DFT results

[SOGGA] In4SSe2Te3 [Cm], Sb incorporated on the Te sublattice (site 1 of 3), 1 of 9 replaced (remark: doubtful: it includes the strain energy of another functional's geometry): substitutional energy = 0.64 eV
[AM05] L12 NbRu3, Hf incorporated on the Nb sublattice, 1 of 8 replaced (remark: doubtful: it includes the strain energy of another functional's geometry): substitutional energy = -0.29 eV
[DFT (r2SCAN)] vacancy-ordered double perovskite Cs2TeBr6, neutral Te monovacancy, 36 atoms per supercell: average outward relaxation of the first-neighbor shell around the defect = -0.387 Å, displacement d_max of the most displaced host atom = 2.694 Å
[DFT (PBEsol)] Ca3Sc3ZnS8 [R-3m], neutral Zn antisite on the Sc site, 60-site supercell, all Δμ = 0 relative to the elemental phases: formation enthalpy = 3.36 eV
[DFT (LDA)] HgZn2Te3 [I-4m2], (1 0 0) face, 8.8 Å thick film: CBM depth below vacuum = 4.17 eV
[DFT (r2SCAN)] Li2TlAsS4 [I-42m], (1 0 0) face, 13.2 Å thick film: surface energy = 0.29 J m⁻²
[DFT (LDA)] Zr2InN MAX phase, Cd incorporated on the In sublattice, 1 of 8 replaced: near-Fermi-level density of states (DOS, window half-width ≈ 0.4 eV) = 0.403 states/eV per atom
[PET-MAD-S 1.6 (machine-learned potential)] RbSrCl3 [Pnma], (001) surface, 15.2 Å film: surface energy = 0.30 J m⁻²
[SOGGA] LiAgSb2O4 [Pm] (remark: doubtful): m_h* (harmonic average over directions) = 3.304 m_e
[DFT (r2SCAN)] CoPtAl2 [P21]: ν_VRH = 0.265, longitudinal acoustic velocity (polycrystalline average) = 5.684 km s⁻¹, aggregate shear-wave velocity V_S = 3.214 km s⁻¹, elastic-constant Debye temperature T_D = 447.4 K
[MS1] NbWMo2Te8 [Pm]: near-Fermi-level density of states (DOS, window half-width ≈ 0.4 eV) = 0.337 states/eV per atom
[r2SCAN+D3(BJ)] Heusler TiPd2Sn, (1 1 0) face, 6.8 Å thick film: near-Fermi-level density of states (DOS, window half-width ≈ 0.2 eV) = 0.886 states/eV per atom
[SG4] LiCl2 [P-1], (1 0 0) face, 17.5 Å thick film (remark: doubtful: it includes the strain energy of another functional's geometry): surface energy = 0.10 J m⁻²
[DFT (LDA)] KPtF6 [R-3m]: near-Fermi-level density of states (DOS, window half-width ≈ 0.4 eV) = 0.902 states/eV per atom
[DFT (r2SCAN)] Cu2SnTe3 [Imm2], Hg incorporated on the Cu sublattice, 1 of 10 replaced: substitutional energy = 0.45 eV
[DFT (PBEsol)] Sn2Ni4SeS5 [Cm]: longitudinal acoustic velocity (polycrystalline average) = 4.343 km s⁻¹, aggregate shear-wave velocity V_S = 2.283 km s⁻¹, elastic-constant Debye temperature T_D = 297.5 K
[PBEsol+SOC] CaY2Te3 [P-3m1], neutral Y self-interstitial, 24 atoms per supercell: near-Fermi-level density of states (DOS, window half-width ≈ 0.4 eV) = 0.511 states/eV per atom
[TM] Y2Sc5InN8 [C2/m], Hf incorporated on the Y sublattice, 1 of 6 replaced: theoretical widest band gap in the vicinity of the Fermi level = 0.452 eV, theoretical HOMO-LUMO gap = 0.000 eV
[DFT (PBEsol)] GaAl5P5As [P3m1], Si incorporated on the Al sublattice (site 4 of 5), 1 of 20 replaced (remark: doubtful): net μ_spin per cell = 0.096 μ_B, highest spin magnetic moment among all atomic sites = 0.011 μ_B
[DFT (r2SCAN)] Ba2IrZnO6 [Fm-3m], F incorporated on the O sublattice, 1 of 18 replaced (remark: not the ground state): net μ_spin per cell = 8 μ_B, highest spin magnetic moment among all atomic sites = 1.234 μ_B
[HSEsol] ferroelectric LiTaO3 [R3c], Co incorporated on the Li sublattice, 1 of 8 replaced: theoretical HOMO-LUMO gap = 1.782 eV, net μ_spin per cell = 2 μ_B, highest spin magnetic moment among all atomic sites = 2.062 μ_B
[HISS] ZrTiSnS6 [R3]: theoretical E_g (direct) = 1.968 eV, m_h* (harmonic average over directions) = 0.670 m_e
[PET-OMat-S (machine-learned potential)] rutile VO2 [P42/mnm]: volume per atom = 10.3 A^3/atom; vs experiment: volume = 9.77 Å³/atom (diffraction)
[DFT (r2SCAN)] Ba2AuCu [Pmc21], neutral Ba monovacancy (next to 4 Au and 3 Cu), 32-site supercell, all Δμ = 0 relative to the elemental phases: formation enthalpy = 1.66 eV
[DFT (PBEsol)] CaPtCuGa2 [I-4m2], neutral Ga antisite on the Cu site, 25-site supercell, all Δμ = 0 relative to the elemental phases: formation enthalpy = -0.26 eV
[DFT (r2SCAN)] CrRh [Cmmm], (100) surface, 11.4 Å film: near-Fermi-level density of states (DOS, window half-width ≈ 0.2 eV) = 1.325 states/eV per atom
[WC] Ta4Mo3 [R-3m]: near-Fermi-level density of states (DOS, window half-width ≈ 0.2 eV) = 0.737 states/eV per atom
[DFT (r2SCAN)] Ti6Al2N [P-3m1]: cell length a = 5.781 Å, c-axis length = 4.697 Å
[DFT (r2SCAN)] Fe2B [I4/mcm], Ga substituting for B, 6.25% Ga: near-Fermi-level density of states (DOS, window half-width ≈ 0.4 eV) = 0.479 states/eV per atom, spin polarisation of the electronic states near the Fermi level = -37.85 %, net μ_spin per cell = 72.16 μ_B, highest spin magnetic moment among all atomic sites = 2.447 μ_B
[DFT (LDA)] Cd5HgS3Se3 [Cm] (remark: doubtful: it includes the strain energy of another functional's geometry): heat of formation = -0.54 eV/atom
[hybrid DFT (HSE06)] AuAg2 [Fddd], Cu substituting for Ag (next to 8 Ag and 4 Au), 1 in 16: substitutional energy = 0.19 eV
[DFT (PBEsol)] LaPd4In2, (101) surface slab, ca. 9 Å thick, in the ordered crystal's own setting: cell length a = 6.795 Å, lattice parameter b = 8.858 Å, average nearest-neighbor distance ⟨d_NN⟩ = 2.727 Å, vertical distance between the top and bottom atoms = 6.815 Å